Compound & Space group & Case & Method & Remark & Calculated smallest valence-to-conduction band gap at the same k-point [eV] & experimental value \\
\hline
Mg2SnSiN4 & I-4 & +0.8% [001] uniaxial strain & HSE06@PBE & - & 3.486 & - \\
Na2PdC2 & P-3m1 & under biaxial strain of +2.4% in the (0001) plane, other dimensions fixed & GLLB-SC & - & 2.324 & unstrained Na2PdC2 (P-3m1): smallest direct gap = 2.09 eV (powder, diffuse reflectance) \\
gamma-nickel orthosilicate & - & AFM, alternating (001) planes & DFT-PBE & - & 1.121 & - \\
MgCdZn2Te4 & Cm & (001) biaxial strain, ε = +0.75% & DFT-PBE & - & 1.084 & - \\
titanium dioxide & I-42d & constrained to the SnO2 lattice & r2SCANh & - & 4.944 & unstrained TiO2 (anatase, I41/amd): smallest direct gap = 3.5 eV \\
zircon-type thorium germanate & - & - & DFT-r2SCAN & - & 4.871 & - \\
zinc blende cadmium sulfide & - & (001) biaxial strain, ε = -3% & DFT-HSE06 & - & 2.164 & unstrained CdS (zincblende, F-43m): band gap = 2.4 eV (300 K, direct) \\
ScGaO3 & R32 & - & DFT-PBEsol & - & 3.893 & - \\
SnSi5C6 & P3m1 & - & HSE03 & - & 3.166 & - \\
tin monosulfide & Pnma & constrained to the SnSe lattice & DFT-HSE06 & - & 2.012 & unstrained SnS (orthorhombic, Pnma): smallest direct gap = 1.3 eV \\
orthorhombic CsPbBr3 & Pnma & - & PBE0@PBE & - & 4.588 & - \\
scandium tantalate & Cmmm & - & DFT-PBEsol & - & 2.543 & - \\
InSc2AlN4 & P-4m2 & - & DFT-r2SCAN & - & 2.179 & - \\
WZ aluminum arsenide & - & - & DFT-r2SCAN & - & 2.291 & AlAs (zinc blende, F-43m): smallest direct gap = 2.9 eV (photoresponse of surface barrier contact) \\
hexagonal InGaO3 & - & +1.5% [0001] uniaxial strain & r2SCAN+rVV10 & - & 2.315 & unstrained InGaO3 (β-Ga2O3 type, C2/m): band gap = 3.3 eV (approximate) \\
rock salt sodium fluoride & - & shear strain of +3% between the [001] and [110] directions & PBE0@PBE & - & 8.917 & unstrained NaF (NaCl structure, Fm-3m): band gap = 11.6 eV \\
GeSi2O6 & C2 & - & PBE0@PBE & - & 7.261 & - \\
Al2AsSb & R3m & +1.6% biaxial strain in the (10-10) plane & HSE06@PBE & - & 0.776 & - \\
Cd4SSe2Te & P3m1 & +1% biaxial strain in the (0001) plane & DFT-HSE06 & - & 0.731 & - \\
Zn2TiGeO6 & R3 & constrained to the Zn2SnGeO6 lattice & PBE+U & - & 2.682 & - \\
KBiHf2O6 & Amm2 & +4.5% biaxial strain in the (001) plane & HSE06@PBE & - & 4.933 & - \\
Ge3Si & Cm & (001) biaxial strain, ε = +1.5% & GFN1-xTB (tight binding) & doubtful: the gap is so narrow that the bands may be crossed or inverted & 0.541 & - \\
HfZr2GeO8 & P-4m2 & at 10 GPa & DFT-PBE & - & 1.199 & - \\
Ge5Sn3 & P3m1 & -3.6% axial strain along [0001] at fixed cross-section & PBE0 & doubtful: the step to a band edge, which was taken from another method's bands, may not hold here & 0.718 & - \\